Simulation summary

Crystal	Symmetry	System	Functional	Remark	Result	lab value
PbSnS₂	#166	-	DFT-PBE	-	volume per atom 26.0 Å³ per atom	-
PtHg₂	#123	+3% [110] uniaxial strain	MS2	-	volume per atom 21.9 Å³ per atom	unstrained PtHg2 (P4/mmm): volume = 21.33 Å³/atom (diffraction)
Zn6WTeN8	Pm	+2.4% uniaxial strain along [001]	LAK	-	volume per atom 13.0 Å³ per atom	-
Ga₂AlN₃	#156	biaxial ε∥ = +1%, (0001) plane	PET-MAD-S 1.6 (machine-learned potential)	-	strain energy per atom 3.192 meV per atom; ⟨σ∥⟩ (tension positive) 4.551 GPa	-
MnFe2Ni3	P4/mmm	+0.5% biaxial strain in the (001) plane	DFT-PBEsol	-	volume per atom 10.8 Å³ per atom	-
rock-salt PbSe	#225	-	DFT-r2SCAN	-	polycrystalline Poisson's ratio ν (Hill average) 0.262; vL (polycrystal) 3.408 km/s; transverse elastic wave velocity in the polycrystal 1.937 km/s; ΘD (elastic) 208.0 K	Poisson's ratio = 0.29 (300 K, from measured sound speeds, ultrasonic pulse-echo), longitudinal speed of sound = 3200 m/s (300 K, ultrasonic pulse-echo), transverse speed of sound = 1760 m/s, or 1.76 km/s (NaCl type), Debye temperature = 138 K (cubic, single crystal)
HfMoP₂	#44	-0.8% [001] uniaxial strain	DFT-PBE	-	distance from Hf to its farthest first-shell neighbor 2.608 Å; mean transverse normal strain 0.224 %	-
AgAlGe	#216	-	DFT (LDA)	-	formation enthalpy 0.10 eV/atom	-
rock-salt TaC	#225	-	DFT-r2SCAN	-	average DOS within approximately ±0.2 eV of the Fermi level 0.304 states/eV per atom; Fermi-surface average of vF 9.961 10⁵ m/s	-
WMoNi₂	#25	biaxial ε∥ = +1.6%, (100) plane	LAK	doubtful	Fermi-surface average of vF 3.381 10⁵ m/s	-
hcp Co	#194	-	DFT (LDA)	-	average DOS within approximately ±0.2 eV of the Fermi level 0.908 states/eV per atom; Fermi-surface average of vF 3.537 10⁵ m/s; spin polarization around the Fermi energy -47.02 %; highest spin magnetic moment among all atomic sites 1.520 μ_B	ordered moment = 1.71 μB (powder, for Co)
K₂MgC₂O₆	#166	-	DFT-HSE06	-	calculated lowest direct band-gap energy E_dir 6.070 eV	-
KLaSn₂O₆	#123	-	HSEsol	-	calculated E_gap 3.06 eV	-
karrooite (MgTi₂O₅)	#63	biaxial ε∥ = +1%, (001) plane	GFN1-xTB (tight binding)	-	volume per atom 10.1 Å³ per atom	unstrained MgTi2O5 (Cmcm): volume = 11.37 Å³/atom (diffraction)
FeNiBr₄	#12	constrained to the FeNiCl₄ lattice	rev-vdW-DF2	-	nearest-neighbor distance averaged over all atoms 2.482 Å; avg. NN distance at the Br site (3 neighbors) 2.497 Å	-
Ba₃HfSn₂O₉	#123	-0.5% [110] uniaxial strain	DFT-PBEsol	-	orientationally averaged effective hole mass (harmonic average) 1.778 m_0; strain energy per atom 0.318 meV per atom; axial stress under uniaxial loading (tensile positive) -1.223 GPa	-
In5P3As2	I-4m2	+1% uniaxial strain along [100]	DFT-PBE	-	strain energy per atom 0.618 meV per atom; axial stress under uniaxial loading (tensile positive) 0.734 GPa	-
GaPO4	P3121	at 15 GPa	DFT-PBEsol	-	cell parameter a 4.437 Å; c 10.66 Å; mass per unit volume 4.513 g/cm³; nearest-neighbor distance averaged over all atoms 1.579 Å; avg. NN distance at the Ga site (4 neighbors) 1.817 Å	GaPO4 (α-quartz homeotype, P3121) at ambient pressure: density = 3.57 g/cm³ (single crystal, 298 K)
Zn2PCl	P3m1	+1.5% biaxial strain in the (0001) plane	PBE+D3(BJ)	-	out-of-plane strain normal to (0001) -0.854 %	-
NbZrGeO₆	#156	-	WC	-	average DOS within approximately ±0.2 eV of the Fermi level 0.316 states/eV per atom	-
LaScAl₂O₆	#121	-	SevenNet-0+D3(BJ) (machine-learned potential)	-	volume per atom 10.2 Å³ per atom	-
NaLiSb₂F₁₂	#166	biaxial ε∥ = -0.8%, (10-10) plane	PET-OMat-S (machine-learned potential)	-	volume per atom 17.1 Å³ per atom	-
LaB₆	#221	constrained to the SrB₆ lattice	SevenNet-l3i5 (machine-learned potential)	-	frequency of the lowest Γ-point optical mode (negative values denote imaginary frequencies) 104.7 cm^-1	-
La₇Ni₃	#186	shear strain of +4.5% between the [11-20] and [0001] directions	optB88-vdW	-	average DOS within approximately ±0.4 eV of the Fermi level 1.087 states/eV per atom	-